In the lab, FePd2Se2 (Ibam) shows a = 5.96, b = 10.576, c = 5.078 Å (single crystal, 295 K, single-crystal X-ray diffraction, on the paper's own axes).
Task: estimate the PBEsol result for FePd2Se2 [Ibam, orthorhombic].
Answer: lattice constant a 5.856 Å, lattice constant b 10.43 Å, unit-cell edge length c 5.008 Å, ρ_calc 9.264 g/cm3, nearest-neighbor distance averaged over all atoms 2.362 Å and minimum first-shell coordination distance d_min of Fe 2.290 Å

Task: estimate the r2SCAN result for Al2Fe2Ir2MnTi [P-4m2, tetragonal] (P-4m2 ordering, 67% unlike pairs) (remark: doubtful: it includes the strain energy of another functional's geometry).
Answer: configurational energy relative to the ordered P-4m2 structure containing 100% unlike pairs 5.004 meV per atom

Task: estimate the WC result for Ni4O8Zn [R-3m, rhombohedral].
Answer: magnetic moment 0.14 μB/atom

Q: What does SevenNet-l3i5 (machine-learned potential) give for CaSe2Y [P4/mmm, tetragonal]?
A: The B0 is 58 GPa.

Q: What does r2SCAN give for Co2Mg3Y [P6/mmm, hexagonal]?
A: The ρ_calc is 4.000 g/cm3, the nearest-neighbor distance averaged over all atoms is 2.748 Å, the lattice constant a is 5.696 Å, the unit-cell edge length c is 4.131 Å and the mean distance between the cobalt site and the 6 closest atoms is 2.640 Å.

Q: What does vdW-DF-C09 give for ZnB4O7 [Cmcm]?
A: The calculated Eg (direct) is 5.898 eV.

Measurements on unstrained Mn3Sn (hexagonal, AB-stacked breathing kagome, P63/mmc) find an ordered moment of 3 μB (for Mn, neutron diffraction).
Q: What does mTASK give for Mn3Sn [Pm-3n, cubic] (same cell size and shape as V3Sn)?
A: The D(E) averaged from about 0.2 eV below to about 0.2 eV above EF is 0.479 states/eV per atom, the degree of spin polarisation around EF is -66.86 % and the maximum atom-resolved spin moment is 3.871 μ_B.

Q: What does HSE06 give for Ga8RuU2 [P4/mmm, tetragonal] (+2.4% [001] uniaxial strain, lateral dimensions fixed) (remark: not the ground state)?
A: The calculated bandgap energy is 0.00 eV.

Q: What does HSE06 give for MgPd5 [C2/m, monoclinic]?
A: The heat of formation is -0.43 eV/atom.

Q: What does PBEsol give for AuBa6Ca [I4/mmm, tetragonal]?
A: The D(E) averaged from about 0.2 eV below to about 0.2 eV above EF is 1.333 states/eV per atom.

Q: What does SevenNet-l3i5 (machine-learned potential) give for Nb2Ni2Zn3 [C2/m, monoclinic] (-1% strain applied along the [010] axis)?
A: The strain energy per atom is 0.305 meV per atom and the σ (uniaxial, tension positive) is -0.662 GPa.

Task: estimate the DD-RSH-CAM result for BGa2N3 [Imm2, orthorhombic] (at 2.5 gigapascals).
Answer: calculated bandgap energy 4.68 eV

Q: What does r2SCAN give for Cr2Cu4Al5In3 [C2]?
A: The D(E) averaged from about 0.4 eV below to about 0.4 eV above EF is 0.332 states/eV per atom, the degree of spin polarisation around EF is -23.42 % and the maximum atom-resolved spin moment is 2.980 μ_B.

Task: estimate the r2SCAN result for CuMnNaSe2 [Cm, monoclinic].
Answer: maximum atom-resolved spin moment 4.249 μ_B

Task: estimate the MACE-MPA-0 (machine-learned potential) result for Co4Ga [I4/m] (-3.6% biaxial strain in the (001) plane).
Answer: V/N 11.1 A^3/atom

Q: What does HSE06+D3(BJ) give for C4H2N10O7 [Pc, monoclinic] (at 3 gigapascals) (remark: doubtful: the cell isn't fully relaxed)?
A: The calculated bandgap energy is 3.41 eV.

Task: estimate the PET-OMAD-S (machine-learned potential) result for In2Ga2N3As [P3m1] (+1.6% uniaxial strain along [0001], other dimensions held).
Answer: strain energy per atom 2.653 meV per atom and σ (uniaxial, tension positive) 3.249 GPa

Task: estimate the r2SCAN result for Nd2NiO4 [I4/mmm, tetragonal].
Answer: magnetic moment 0.87 μB/atom

In the lab, unstrained LaOS (Cmce) shows a highest zone-centre phonon of 498 cm⁻¹ (powder, Raman).
Task: estimate the PBEsol result for LaOS [Cmce, orthorhombic] (+2.4% [100]/[001] shear strain) (remark: without LO-TO splitting).
Answer: ω_max(Γ) 502 1/cm

Q: What does r2SCAN give for Ir5RhCo10 [C222]?
A: The D(E) averaged from about 0.4 eV below to about 0.4 eV above EF is 1.025 states/eV per atom, the degree of spin polarisation around EF is -41.63 % and the maximum atom-resolved spin moment is 1.954 μ_B.

Q: What does PBEsol give for AuCo5Sn6 [P-3m1, trigonal]?
A: The heat of formation is -0.11 eV/atom.

Task: estimate the PBEsol+DMFT result for FeIr8 [I4/mmm, tetragonal] ((001) biaxial strain, ε∥ = +3%, ε⊥ = 0).
Answer: largest screened d-shell local moment in the paramagnetic phase 1.529 μ_B, largest instantaneous d-electron local moment 2.342 μ_B and quasiparticle mass renormalisation 1.554

Task: estimate the PBEsol result for AgAs2Cs5 [R-3m, rhombohedral].
Answer: Debye characteristic temperature from elastic data 110.9 K

Q: What does MACE-MPA-0 (machine-learned potential) give for Ag2AlNb3Ru6 [Immm, orthorhombic]?
A: The softest optical mode frequency at q = 0 (negative if unstable) is 78.81 1/cm.